First-principles data

1. PdTe2, sheet: GLLB-SC (remark: doubtful) harmonic mean of the directional hole effective masses 0.299 mₑ
2. GeSi2O6 (C2), +0.5% biaxial strain in the (001) plane: mBJ (remark: doubtful) harmonic mean of the directional hole effective masses 4.015 mₑ
3. ordered In0.4Al0.6P0.4As0.6 (R3m), -0.5% biaxial strain in the (11-20) plane: RPBE harmonic mean of the directional hole effective masses 0.222 mₑ, total energy per atom referenced to zero strain 0.436 meV/atom, half-trace of the in-plane stress tensor (compression negative) -0.651 GPa
4. lithium niobite (LiNbO2), at 1.5 GPa: mBJ harmonic mean of the directional hole effective masses 0.769 mₑ
5. Pb3S2Se (I4/mmm), +1.6% biaxial strain in the (001) plane: DFT-PBEsol harmonic mean of the directional hole effective masses 0.149 mₑ
6. ordered In0.25Ga0.25Al0.5Sb (Pm): PBE+D4 (remark: doubtful: the gap is so narrow that the bands may be inverted) harmonic mean of the directional hole effective masses 0.087 mₑ
7. galena (PbS): DFT-PBE harmonic mean of the directional hole effective masses 0.108 mₑ [measured: hole mass = 0.1 m_e (approximate)]
8. wurtzite CdSe (P63mc): PBE+D3 harmonic mean of the directional hole effective masses 0.187 mₑ, polycrystalline shear modulus in the Voigt-Reuss-Hill approximation 13.05 GPa, Hill-averaged Young's modulus 35.98 GPa, single-crystal elastic constant C11 67.64 GPa, single-crystal elastic constant C12 43.42 GPa [measured: hole mass = 0.6 m_e, shear modulus = 15.3 GPa, Young's modulus = 41 GPa (polycrystal, 298 K), C11 = 74.9 GPa (single crystal, 300 K), C12 = 45.16 GPa (hexagonal, single crystal, 298 K)]